SevenNet-0 (machine-learned potential) gives orthorhombic Rh$_{3}$Zn (No. 47) an atomic volume of 14.3 Å^3/atom. When Na4HgP2 (R-3m) is measured, the volume is 26.32 Å³/atom (diffraction). r²SCAN gives Na4HgP2 (R-3m) an atomic volume of 26.0 Å^3/atom. SCAN+rVV10 predicts that cubic MgNY$_{3}$ (No. 221) has an atomic volume of 22.9 Å^3/atom. In the lab, Au3Li (Pm-3m) shows a volume of 15.68 Å³/atom (diffraction). r²SCAN gives orthorhombic Au$_{3}$Li (No. 69) an atomic volume of 16.4 Å^3/atom. HSE12s predicts that rhombohedral H$_{2}$HfS (No. 160) has an atomic volume of 10.7 Å^3/atom. Measurements on MoO4Zn (P-1) find a volume of 14.27 Å³/atom (diffraction). LDA predicts that monoclinic MoO$_{4}$Zn (No. 15) has an atomic volume of 10.8 Å^3/atom. HISS+SOC predicts that cubic CuHfInNi (No. 216) (under biaxial strain of -1% in the (001) plane) has an atomic volume of 15.4 Å^3/atom. In experiments on TeO2 (P41212), the volume is 14.70 Å³/atom (diffraction). r²SCAN gives TeO2 (C2) (remark: doubtful: it relaxed to a cell whose proportions differ from the given one's by over 8%) an atomic volume of 15.7 Å^3/atom. GGA-PBEsol predicts that Ta3Nb3MoW2Mn3 (Imm2) has an atomic volume of 15.2 Å^3/atom. LDA gives As2Te5 (Fdd2) an atomic volume of 35.9 Å^3/atom. r²SCAN gives C2 Cu1 Li1 V4 (P-6m2) an atomic volume of 12.1 Å^3/atom. In experiments on KLiSe (P4/nmm) at ambient pressure, the volume is 24.62 Å³/atom (diffraction). GGA-PBEsol gives tetragonal KLiSe (No. 129) (pressure: 3 GPa) an atomic volume of 21.7 Å^3/atom. r²SCAN gives monoclinic CdMg$_{2}$Te$_{4}$Zn (No. 6) (under biaxial strain of -1.2% in the (001) plane) an atomic volume of 32.4 Å^3/atom. PET-OMat-S (machine-learned potential) gives orthorhombic PbZr (No. 63) an atomic volume of 25.1 Å^3/atom. r²SCAN predicts that monoclinic FeLa$_{2}$Ru$_{2}$Si$_{6}$Y (No. 5) has an atomic volume of 18.4 Å^3/atom. As measured, CdO (Fm-3m) has a volume of 12.94 Å³/atom (diffraction). vdW-DF2 predicts that CdO (R3m) has an atomic volume of 18.1 Å^3/atom. SCAN gives PtCu2Ga (P4/mmm) an atomic volume of 12.9 Å^3/atom. GGA-PBEsol gives tetragonal Au$_{4}$Pt$_{4}$Rh (No. 139) an atomic volume of 15.7 Å^3/atom. HSE gives CaCu2GaGe (I4mm) an atomic volume of 17.9 Å^3/atom. GGA-PBEsol gives BeMg3S3Se (R3m) an atomic volume of 21.2 Å^3/atom. EAM (force field) predicts that cubic Ag$_{3}$Pt (No. 221) has an atomic volume of 15.9 Å^3/atom. PET-OMAD-S (machine-learned potential) gives Pd3Mg2In (P-3m1) an atomic volume of 16.1 Å^3/atom. In the lab, HfIr3 (Pm-3m) shows a volume of 15.23 Å³/atom (diffraction). AM05 predicts that L12 HfIr$_{3}$ has an atomic volume of 15.0 Å^3/atom. Experiment gives AsCu3S4 (Pmn21) a volume of 18.37 Å³/atom (diffraction). LDA gives luzonite AsCu$_{3}$S$_{4}$ an atomic volume of 17.4 Å^3/atom. In experiments on AgGaSe2 (I-42d), the volume is 24.26 Å³/atom (diffraction). HSE gives trigonal AgGaSe$_{2}$ (No. 156) an atomic volume of 22.0 Å^3/atom. Experimentally, Ga3O7P (R3m) has a volume of 10.98 Å³/atom (293 K, diffraction). LDA gives rhombohedral Ga$_{3}$O$_{7}$P (No. 160) an atomic volume of 10.9 Å^3/atom. HSE predicts that Zn2GaAl (C2/m) (at 12 GPa) has an atomic volume of 14.3 Å^3/atom. PET-MAD-S 1.6+D3(BJ) (machine-learned potential) predicts that tetragonal Hf$_{3}$O$_{8}$Zr (No. 115) has an atomic volume of 11.1 Å^3/atom. PET-MAD-S 1.6 (machine-learned potential) predicts that tetragonal N$_{4}$Sc$_{2}$ZnZr (No. 82) has an atomic volume of 14.1 Å^3/atom. When unstrained ZrSiO4 (I41/a) is measured, the volume is 10.09 Å³/atom (diffraction). r²SCAN predicts that reidite (ZrSiO4) (I41/a) (+1.6% biaxial strain in the (001) plane) has an atomic volume of 10.0 Å^3/atom. PET-OMat-S (machine-learned potential) predicts that monoclinic As$_{4}$Ca$_{5}$Sr$_{3}$ (No. 5) has an atomic volume of 29.9 Å^3/atom. r²SCAN predicts that cubic IrTiZn$_{2}$ (No. 216) has an atomic volume of 14.3 Å^3/atom.